DFT-HSE06 gives Ag1 Sr1 Te3 Y1 (P21/m) a calculated bandgap of 1.2 eV.

DFT-HSE06 gives F2 Na2 S2 Sn1 (C2/m) a calculated bandgap of 2.7 eV.

DFT-HSE06 predicts that K2Li2IrO4 (C2/m) has a calculated bandgap of 1.5 eV.

DFT-r2SCAN gives NbCr4Sn (F-43m) a calculated bandgap of 0.0 eV.

DFT-HSE06 predicts that ZnNiCr4O8 (Cm) has a calculated bandgap of 3.9 eV.

GW (G0W0@r2SCAN) gives Be1 S4 Zn3 (I-42m) a calculated bandgap of 4.4 eV.

DFT-HSE06 gives Co3 Ir1 (P-6m2) a calculated bandgap of 0.0 eV.

DFT-HSE06 gives Fe1 Mg1 O4 Sn1 (Imma) a calculated bandgap of 1.5 eV.

DFT-HSE06 predicts that Li2 Ni1 O8 W2 (P-1) has a calculated bandgap of 4.7 eV.

r2SCAN+rVV10 gives Mg1 Np1 Rb1 Te3 (Cmcm) a calculated bandgap of 1.0 eV.

DFT-r2SCAN predicts that Al1 Ga2 La1 Pd4 (R-3m) has a calculated bandgap of 0.0 eV.

DFT-r2SCAN predicts that Cs2 O2 S1 Ti1 (Cmcm) has a calculated bandgap of 3.0 eV.

DFT-HSE06 gives Cd1 Ge1 S4 Tl2 (I-42m) a calculated bandgap of 1.5 eV.

DFT-HSE06 predicts that Cl3 Cs1 Mg1 (P63/mmc) has a calculated bandgap of 6.8 eV. Measurements on it find a band gap of 8.5 eV.

DFT-HSE06 gives C2H2AgN7O4 (P212121) a calculated bandgap of 4.1 eV.

DFT-HSE06 predicts that C12H14Cl4N4O2Pt (P-1) has a calculated bandgap of 2.7 eV.